First-principles data

Within mBJ, orthorhombic Cd3BeS2Te2 (Fmm2) is found to have a computed smallest direct gap of 1.821 eV.
tetragonal zirconium molybdenum silicide ZrMoSi6 (P4/mmm) was studied in HISS, where its V/N equals 14.4 Å3/atom.
monoclinic Ga3Al3InP4Sb3 (Cm) was studied in GGA-PBEsol (remark: without LO-TO splitting), where its highest phonon wavenumber at q = 0 (without LO–TO splitting) equals 419 cm-1.
Ti2AlC (R-3m) was studied in SOGGA11, where its mean density of states in a window of roughly ±0.2 eV centred on EF equals 0.379 states/eV per atom and its average electron speed at the Fermi level equals 4.003 10⁵ m/s.
orthorhombic ruthenium monosilicide (Pnma) was studied in HSE, where its mean density of states in a window of roughly ±0.4 eV centred on EF equals 0.445 states/eV per atom.
Cu3Sn2Pb (R32) was studied in PET-OMat-S (machine-learned potential), where its frequency of the lowest Γ-point optical mode (negative values denote imaginary frequencies) equals 59.72 cm-1.
Within HSE, rhombohedral Ba3Sb2O8 (R-3m) is found to have an a of 6.107 angstrom, a lattice parameter c of 21.30 angstrom, a theoretical density of 5.675 g cm⁻³, a mean nearest-neighbor separation of 2.039 angstrom, a minimum first-shell distance around Sb of 1.861 angstrom and a longest Sb–neighbour distance in the first coordination sphere of 1.874 angstrom.
tetragonal PtAl intermetallic (P4/nmm) was studied in r²SCAN, where its phonon resistivity ρph perpendicular to c at T = 300 K equals 7.196 μΩ cm, its ρc (phonon-limited, 300 K) equals 6.594 μΩ cm, its λep equals 0.342 and its conduction-electron mean free path at 300 K equals 16.89 nm. Experimentally, PtAl (cubic chiral B20 (FeSi type), P213) has a resistivity of 51 μΩ cm (single crystal, 300 K, electrical transport).
Within GGA-PBEsol, monoclinic HgSb2S2Cl2 (C2/m) (lattice fixed to that of HgSb2Se2Cl2) (remark: doubtful) is found to have a mean electronic dielectric constant ε∞ of 8.636 and a static refractive index n(0) averaged over directions of 2.939.
Within optB86b-vdW, monoclinic calcium tin lead selenide Ca3Sn2PbSe6 (C2/m) (remark: doubtful: the gap is so narrow that the bands may be crossed or inverted) is found to have a computed smallest direct gap of 0.092 eV.
Within MACE-MPA-0 (machine-learned potential), Ta3NbAs4O4 (P1) (remark: without LO-TO splitting) is found to have a highest phonon wavenumber at q = 0 (without LO–TO splitting) of 516 cm-1.
hexagonal barium platinum telluride BaPtTe (P6_3/mmc) was studied in PET-OMAD-S (machine-learned potential), where its c44 equals 26.31 GPa, its Poisson's ratio from the Hill-averaged bulk and shear moduli equals 0.311, its vL (polycrystal) equals 3.324 km/s, its polycrystalline shear wave velocity equals 1.742 km/s and its Debye temperature from elastic constants equals 190.6 K.
half-Heusler FeVSb was studied in PET-OMat-S (machine-learned potential), where its V/N equals 16.2 Å3/atom.
Within r²SCAN, Mg2Sc2Ni (I4/mmm) (-2% biaxial strain in the (001) plane) is found to have a computed band gap Eg of 0.00 eV.
Within SOGGA11, TaAs (I41md) (+1.5% uniaxial strain along [001], other dimensions held) (remark: without LO-TO splitting) is found to have a highest phonon wavenumber at q = 0 (without LO–TO splitting) of 237 cm-1. Experimentally, unstrained TaAs (non-centrosymmetric body-centred tetragonal, I41md) has a highest zone-centre phonon of 260.9 cm⁻¹ (single crystal, 300 K, polarized Raman scattering).
Within r2SCAN+SOC, Be2Mg2Se3Te (R3m) (-2% uniaxial strain along [1-100]) is found to have a computed smallest direct gap of 1.387 eV.